First-principles data

HfSi5C6 in R3; r²SCAN+D3(BJ); orientationally averaged electronic relative permittivity εr,∞: 7.869; orientationally averaged refractive index in the long-wavelength limit: 2.805; birefringence Δn (ne − no): 0.083
ordered Al0.5Ga0.5Se in Cm; r²SCAN+D3(BJ); lowest Γ-point phonon frequency excluding acoustic modes (imaginary reported as negative): 54.22 cm⁻¹
cesium gold phosphide Cs3Au3P2 in R-3m; hybrid DFT (HSE06); calculated lowest direct band-gap energy E_dir: 1.884 eV
nickel vanadium oxide Ni3V2O8 in P-1; DFT (PBEsol); average volume per atom: 11 Å³/atom; vs expt.: Ni3V2O8 (Cmce): volume = 10.65 Å³/atom (diffraction)
zirconium indium nitride Zr2InN in R-3m; DFT (r2SCAN); lattice parameter along the a axis: 3.282 Å; unit-cell edge length c: 22.48 Å; theoretical density: 7.394 g/cc; average nearest-neighbor distance ⟨dNN⟩: 2.488 Å; vs expt.: Zr2InN (P63/mmc): density = 7.53 g/cm³ (theoretical density from lattice parameters)
HfCo5 intermetallic in Cmmm; HSEsol (remark: doubtful: the run may have ended in a false, metastable or unconverged electronic or spin state); near-Fermi-level density of states (DOS, window half-width ≈ 0.2 eV): 0.360 states/eV per atom; spin polarisation near the Fermi level: -57.47 %; highest spin moment of any atom: 1.869 μ_B
scandium tin phosphide Sc2SnP in Cmcm; DFT (PBEsol); average volume per atom: 21 Å³/atom
MgLaScCd intermetallic in F-43m, +2% uniaxial strain along [100], other dimensions held; hybrid DFT (HSE06); calculated electronic band gap: 0.0 eV
Zr2AgCu intermetallic in P4mm; DFT (r2SCAN) (remark: without LO-TO splitting); highest-frequency Γ mode without LO–TO splitting: 218 cm⁻¹
HfZr2Co3Zn3In3 in Imm2; hybrid DFT (HSE06); average volume per atom: 16 Å³/atom
La2InTe in P4/mmm; DFT (PBEsol) (remark: without LO-TO splitting); highest-frequency Γ mode without LO–TO splitting: 144 cm⁻¹
Cu3VSe3Te in R3m; LDA+U; Debye temperature from elastic wave velocities: 230.2 K
SrCO3 in R3m, -1% uniaxial strain along [1-100]; HSE12s (remark: without LO-TO splitting); highest-frequency Γ mode without LO–TO splitting: 1531 cm⁻¹; vs expt.: unstrained SrCO3 (Pnma): highest zone-centre phonon = 1546 cm⁻¹ (298 K, Raman spectroscopy)
gadolinium silver oxide GdAgO in P4/nmm; DFT (PBEsol) (remark: without LO-TO splitting); highest-frequency Γ mode without LO–TO splitting: 513 cm⁻¹
Ba4Ge2SeS7 in P1; HISS; calculated electronic band gap: 3.8 eV
strontium calcium gold antimonide SrCaAuSb in F-43m, +1.5% uniaxial strain along [100], other dimensions held; hybrid DFT (HSE06); calculated lowest direct band-gap energy E_dir: 0.660 eV; total energy per atom referenced to zero strain: 1.419 meV per atom; σ (uniaxial, tension positive): 1.039 GPa
Au2Al2SSe3 in C2; rVV10+U (remark: without LO-TO splitting); highest-frequency Γ mode without LO–TO splitting: 367 cm⁻¹
Cu2CaGeTe4 in I-42m, -2.4% biaxial strain in the (100) plane, other dimensions held; hybrid DFT (HSE06); calculated lowest direct band-gap energy E_dir: 1.788 eV; total energy per atom referenced to zero strain: 10.03 meV per atom; average of the two in-plane principal stresses (tension taken as positive): -2.292 GPa
Ni2PdIn intermetallic in P4/mmm, on the lattice of Ni2AuIn; HSE12s (remark: doubtful); lowest Γ-point phonon frequency excluding acoustic modes (imaginary reported as negative): 101.3 cm⁻¹
beryllium zinc telluride BeZn3Te4 in I-42m, +2% biaxial strain in the (001) plane, other dimensions held; DFT (PBEsol); εs: 11
zirconium niobium titanium silicide ZrNbTi2Si4 in Pm; DFT (r2SCAN); near-Fermi-level density of states (DOS, window half-width ≈ 0.2 eV): 0.443 states/eV per atom
beryllium zinc sulfide BeZn2S3 in Imm2; PET-MAD-S 1.6 (machine-learned potential); bulk modulus K: 81 GPa
HfTiZrSn intermetallic in P4mm; DFT (r2SCAN); near-Fermi-level density of states (DOS, window half-width ≈ 0.2 eV): 1.263 states/eV per atom; mean carrier speed at the Fermi energy: 2.521 10⁵ m/s; isotropically averaged Drude plasma energy: 3.568 eV; unscreened plasma energy in the basal plane: 3.931 eV; ħω_p,c: 2.700 eV; ρ × λ (directional average): 11.95 10⁻¹⁶ Ω m²
TiMoRh3Co3 intermetallic in P-4m2; DFT (r2SCAN); e-ph resistivity at 300 K (I ∥ ab): 11.69 μΩ-cm; c-axis ρe-ph at 300 K: 17.89 μΩ-cm; total EPC strength λ: 0.252; electron mean free path λ (300 K): 9.304 nm
YCu4Zn2 intermetallic in I4/mmm; DFT (PBEsol) (remark: without LO-TO splitting); highest-frequency Γ mode without LO–TO splitting: 278 cm⁻¹
potassium sodium magnesium arsenide KNaMg2As2 in P4mm; r²SCAN+D4 (remark: without LO-TO splitting); highest-frequency Γ mode without LO–TO splitting: 308 cm⁻¹
Ta2V intermetallic in P4/nmm, on the lattice of Ta2Mo; hybrid DFT (HSE06); calculated electronic band gap: 0.0 eV
B2S3 in Cmc2_1; MACE-MPA-0 (machine-learned potential) (remark: without LO-TO splitting); highest-frequency Γ mode without LO–TO splitting: 666 cm⁻¹
ordered Ge0.3Si0.7 in Imm2; SevenNet-l3i5 (machine-learned potential); lowest Γ-point phonon frequency excluding acoustic modes (imaginary reported as negative): 74.28 cm⁻¹
barium antimonide BaSb in P-6m2; DFT (PBEsol); enthalpy of formation: -1.0 eV per atom
ZnSiN2 in R-3m, +1% uniaxial strain along [11-20], other dimensions held; hybrid DFT (HSE06); calculated lowest direct band-gap energy E_dir: 4.215 eV
Rb3K3Hg3Te2Se in Imm2, at 1 GPa; SevenNet-l3i5+D3(BJ) (machine-learned potential) (remark: doubtful: it relaxed to a cell whose proportions differ from the given one's by over 8%); average volume per atom: 34 Å³/atom